Benchmark for MnV2O6 (C2/m)

Volume: calculated: GGA-PBEsol 12.87 Å³/atom; GGA-PBE 13.62 Å³/atom; r²SCAN+U 13.05 Å³/atom | experiment: 11.39 Å³/atom (diffraction)
Formation energy: calculated: GGA-PBE -2.183 eV/atom; r²SCAN+U -2.33 eV/atom; GGA-PBEsol -2.225 eV/atom | experiment: -477.9 kcal/mol, or -2.303 eV/atom (formation enthalpy, 298 K, calorimetry)
Direct gap: calculated: r²SCAN+U 1.63 eV; HSE 2.58 eV; GGA-PBE 0.79 eV | experiment: 1.44 eV (smallest direct gap, powder, diffuse reflectance)